DFT results

SrLaCuIn (F-43m) | r2SCAN+SOC | ΔH$_{f}$ -0.26 eV per atom
HfZrNbTe$_{6}$ (P3m1), under biaxial strain of +0.8% in the (0001) plane | r2SCAN+rVV10 | softest optical mode frequency at q = 0 (negative if unstable) 19.72 cm⁻¹
TiNb$_{3}$B$_{4}$ (Cm) | GGA-PBEsol | cell volume per atom 11.0 Å³ per atom
Sc$_{6}$BiSb$_{2}$S$_{3}$ (C2/m) | LDA (VWN) | electronic density of states near the Fermi level (within about 0.4 eV) 0.500 states/eV per atom
LiCu3TiS4 (P-43m) | HSE06 hybrid DFT | calculated smallest valence-to-conduction band gap at the same k-point 3.051 eV
A-type La$_{2}$O$_{3}$ | r2SCAN meta-GGA | ε$_{∞}$ (isotropic average) 4.450 | orientationally averaged refractive index in the long-wavelength limit 2.110 | n$_{e}$ − n$_{o}$ -0.028 [measured: electronic permittivity 4 (from refractive index squared), refractive index 2.03 (at 589 nm, only one index listed)]
In$_{4}$BiSb$_{3}$ (P$\bar{4}$3m), uniaxial [001] strain of +1.6% | vdW-DF2 | softest optical mode frequency at q = 0 (negative if unstable) 28.88 cm⁻¹
α-KrF$_{2}$ (I4/mmm) | HSE06+D3 | calculated band gap 5.42 eV
V$_{2}$B$_{3}$ (Cmcm), under biaxial strain of -2% in the (001) plane | GGA-PBEsol (remark: without LO-TO splitting) | ω$_{max}$(Γ) 995 cm⁻¹
Zr4GaSi (I422) | r2SCAN meta-GGA | ΔH$_{f}$ -0.69 eV per atom
Ag$_{2}$Al (P$\bar{6}$2m) | GGA-PBEsol | cell volume per atom 16.1 Å³ per atom
Zr$_{5}$Zn (P$\bar{6}$2m) | PET-MAD-S 1.6 (machine-learned potential) | cell volume per atom 21.8 Å³ per atom
CsF$_{2}$ (I4/mmm), [110], [001] shear strain component = +3.6% | mBEEF | calculated band gap 0.00 eV
rock-salt InN, under biaxial strain of -2.4% in the (110) plane | DFT-LDA | calculated smallest valence-to-conduction band gap at the same k-point 1.294 eV [measured: unstrained InN (P63mc): band gap 0.7 eV (photoluminescence)]
NaAg2AlCl6 (R3) | PET-OMat-S (machine-learned potential) | cell volume per atom 23.4 Å³ per atom
CaLa$_{2}$PtO (P4/mmm) | GGA-PBEsol | electronic density of states near the Fermi level (within about 0.2 eV) 0.774 states/eV per atom | Hill-averaged shear modulus G$_{H}$ 30.75 GPa | isotropic Young's modulus in the Voigt–Reuss–Hill (VRH) scheme 82.13 GPa | stiffness matrix element C11 137.5 GPa | stiffness matrix element C12 48.42 GPa | stiffness matrix element C13 56.98 GPa